{"compound": "monoclinic zirconium(IV) selenide (ZrSe2)", "space_group": "P21/m", "method": "PET-OMAD-S (machine-learned potential)", "remark": "without LO-TO splitting", "highest-frequency Γ mode without LO–TO splitting [cm-1]": 238}
{"compound": "sphalerite zinc monoselenide", "system": "-1.5% [111] uniaxial strain", "method": "DFT-PBEsol", "remark": "without LO-TO splitting", "highest-frequency Γ mode without LO–TO splitting [cm-1]": 215, "experiment": "unstrained ZnSe (zincblende, F-43m): highest zone-centre phonon = 207 cm⁻¹ (Raman scattering)"}
{"compound": "rhombohedral NaKSe", "space_group": "R-3m", "method": "DFT-PBEsol", "remark": "doubtful; without LO-TO splitting", "highest-frequency Γ mode without LO–TO splitting [cm-1]": 194}
{"compound": "tetragonal WMo2Pt", "space_group": "P4/mmm", "method": "PET-OMAD-S (machine-learned potential)", "remark": "without LO-TO splitting", "highest-frequency Γ mode without LO–TO splitting [cm-1]": 221}
{"compound": "rhombohedral Al6GaSb3As4", "space_group": "R3m", "method": "SevenNet-l3i5 (machine-learned potential)", "remark": "without LO-TO splitting", "highest-frequency Γ mode without LO–TO splitting [cm-1]": 353}
{"compound": "tetragonal Li2RaSiSe4", "space_group": "I-42m", "method": "DFT-PBEsol", "remark": "without LO-TO splitting", "highest-frequency Γ mode without LO–TO splitting [cm-1]": 406}
{"compound": "InB3As4", "space_group": "P-4m2", "method": "DFT-HSE06", "remark": "without LO-TO splitting", "highest-frequency Γ mode without LO–TO splitting [cm-1]": 682}
{"compound": "monoclinic Rh3PtGa2", "space_group": "P2/m", "system": "+1% equibiaxial strain in (001)", "method": "DFT-PBEsol", "remark": "without LO-TO splitting", "highest-frequency Γ mode without LO–TO splitting [cm-1]": 247}
{"compound": "2H-elemental silicon", "system": "-0.5% [0001] uniaxial strain", "method": "modified Tersoff (force field)", "remark": "without LO-TO splitting", "highest-frequency Γ mode without LO–TO splitting [cm-1]": 618, "experiment": "unstrained Si (4-layer polytype, P63/mmc): highest zone-centre phonon = 516 cm⁻¹ (powder, Raman at room temperature)"}
{"compound": "CdHgZn2Se4", "space_group": "P3m1", "system": "+6.75% shear strain between [11-20] and [1-100]", "method": "Stillinger-Weber (force field)", "remark": "without LO-TO splitting", "highest-frequency Γ mode without LO–TO splitting [cm-1]": 322}
{"compound": "trigonal ordered Hg0.125Zn0.875Te", "space_group": "P3m1", "method": "PET-MAD-S 1.6 (machine-learned potential)", "remark": "without LO-TO splitting", "highest-frequency Γ mode without LO–TO splitting [cm-1]": 201}
{"compound": "Ba2CoAuN", "space_group": "P4/mmm", "system": "at 3 GPa", "method": "DFT-HSE06", "remark": "without LO-TO splitting", "highest-frequency Γ mode without LO–TO splitting [cm-1]": 806}
{"compound": "In2Al2AsBi3", "space_group": "P3m1", "method": "DFT-PBEsol", "remark": "without LO-TO splitting", "highest-frequency Γ mode without LO–TO splitting [cm-1]": 328}
{"compound": "CuMnAs", "space_group": "P4/nmm", "system": "-3% biaxial strain in the (001) plane", "method": "DFT-PBEsol", "remark": "not the ground state; without LO-TO splitting", "highest-frequency Γ mode without LO–TO splitting [cm-1]": 264}
{"compound": "tetragonal NaAg4Br5", "space_group": "I4/mmm", "system": "+1.6% biaxial (001) strain at constant perpendicular cell length", "method": "DFT-HSE06", "remark": "without LO-TO splitting", "highest-frequency Γ mode without LO–TO splitting [cm-1]": 148}
{"compound": "tetragonal MgCu2SiS4", "space_group": "I-42m", "system": "+2.25% equibiaxial strain in (001)", "method": "DFT-r2SCAN", "remark": "without LO-TO splitting", "highest-frequency Γ mode without LO–TO splitting [cm-1]": 489}
{"compound": "tetragonal HfTiMnPt", "space_group": "P4mm", "method": "DFT-PBEsol", "remark": "without LO-TO splitting", "highest-frequency Γ mode without LO–TO splitting [cm-1]": 314}
{"compound": "tetragonal LaBiO4", "space_group": "I41/a", "method": "r2SCAN+D3(BJ)", "remark": "without LO-TO splitting", "highest-frequency Γ mode without LO–TO splitting [cm-1]": 634}
{"compound": "monoclinic CsKH2S2", "space_group": "Pm", "method": "PET-OMat-S (machine-learned potential)", "remark": "without LO-TO splitting", "highest-frequency Γ mode without LO–TO splitting [cm-1]": 2599}
{"compound": "rhombohedral MgHfN2", "space_group": "R-3m", "system": "at a pressure of 7.5 GPa", "method": "SevenNet-l3i5 (machine-learned potential)", "remark": "without LO-TO splitting", "highest-frequency Γ mode without LO–TO splitting [cm-1]": 663}
{"compound": "trigonal SrCaAu2Ga2", "space_group": "P-3m1", "system": "+0.75% [1-100] uniaxial strain", "method": "DFT-r2SCAN", "remark": "without LO-TO splitting", "highest-frequency Γ mode without LO–TO splitting [cm-1]": 206}
{"compound": "PtZn3", "space_group": "P63/mmc", "method": "HSE12s", "remark": "without LO-TO splitting", "highest-frequency Γ mode without LO–TO splitting [cm-1]": 208}
{"compound": "V4GaSn", "space_group": "P4/mmm", "method": "DFT-HSE06", "remark": "without LO-TO splitting", "highest-frequency Γ mode without LO–TO splitting [cm-1]": 359}
{"compound": "orthorhombic ordered Mg0.25Cd0.75Te", "space_group": "Pmm2", "method": "HISS", "remark": "without LO-TO splitting", "highest-frequency Γ mode without LO–TO splitting [cm-1]": 256}
{"compound": "trigonal CdBeSSe", "space_group": "P3m1", "method": "DFT-PBEsol", "remark": "without LO-TO splitting", "highest-frequency Γ mode without LO–TO splitting [cm-1]": 604}
{"compound": "rhombohedral stannous selenide (SnSe)", "space_group": "R-3m", "system": "fixed GeSe cell", "method": "DFT (LDA)", "remark": "without LO-TO splitting", "highest-frequency Γ mode without LO–TO splitting [cm-1]": 228}
{"compound": "tetragonal palladous oxide", "method": "DFT-r2SCAN", "remark": "without LO-TO splitting", "highest-frequency Γ mode without LO–TO splitting [cm-1]": 606, "experiment": "highest zone-centre phonon = 651 cm⁻¹ (single crystal, polarized Raman scattering)"}
{"compound": "ZnTe", "space_group": "R3m", "method": "DFT-PBEsol", "remark": "without LO-TO splitting", "highest-frequency Γ mode without LO–TO splitting [cm-1]": 195, "experiment": "ZnTe (F-43m): highest zone-centre phonon = 176.8 cm⁻¹ (inelastic neutron scattering at room temperature)"}
{"compound": "GaNbO4", "space_group": "C2/m", "method": "DFT-PBEsol", "remark": "without LO-TO splitting", "highest-frequency Γ mode without LO–TO splitting [cm-1]": 904}
{"compound": "monoclinic CSi5", "space_group": "P2/m", "method": "DFT-PBEsol", "remark": "without LO-TO splitting", "highest-frequency Γ mode without LO–TO splitting [cm-1]": 846}
{"compound": "rhombohedral ZrHgSe2", "space_group": "R3m", "method": "PET-MAD-S 1.6 (machine-learned potential)", "remark": "without LO-TO splitting", "highest-frequency Γ mode without LO–TO splitting [cm-1]": 257}
{"compound": "Zn2Cd2SSe2Te", "space_group": "Amm2", "method": "PET-OMat-S (machine-learned potential)", "remark": "without LO-TO splitting", "highest-frequency Γ mode without LO–TO splitting [cm-1]": 237}